{"compound": "rock-salt ZnO", "space_group": "Fm-3m", "system": "(001) surface, 4.3 Å film", "method": "HSEsol", "calculated smallest direct gap [eV]": 3.770, "experimental value": "bulk ZnO (P63mc): band gap = 3.2 eV (300 K)"}
{"compound": "CdCl2I2Rb2", "space_group": "I4/mmm, no. 139", "method": "MS2", "remark": "doubtful", "hole mass (harmonic mean over directions) [m_e]": 3.038}
{"compound": "GaPO4", "space_group": "I-4", "system": "(100) surface, 4.9 Å film", "method": "HSE06@PBE", "calculated band gap [eV]": 4.88, "experimental value": "bulk GaPO4 (P3121): band gap = 7.1 eV"}
{"compound": "AlGaO3 (0001)", "space_group": "R-3, no. 148", "system": "4.5 Å film", "method": "PBE", "ionization energy [eV]": 5.89}
{"compound": "Al8Cu6IrRu", "space_group": "Cmmm, no. 65", "system": "nickel replacing copper (next to 8 Al and 6 Cu), 16.7% Ni", "method": "PBEsol", "density of states within about 0.4 eV of the Fermi level [states/eV per atom]": 0.225}
{"compound": "AsSbSe3", "space_group": "Pnma", "system": "neutral As vacancy, 40-atom cell, from the pure elements", "method": "r2SCAN+rVV10", "remark": "doubtful: it includes the strain energy of another functional's geometry", "formation energy [eV]": 2.31}
{"compound": "GeSb2Te4", "space_group": "R-3m, no. 166", "system": "silicon replacing antimony, 1 in 8", "method": "AM05", "density of states within about 0.4 eV of the Fermi level [states/eV per atom]": 0.408}
{"compound": "H6MgRb2Zn", "space_group": "Fm-3m, no. 225", "method": "PBE", "hole mass (harmonic mean over directions) [m_e]": 0.464}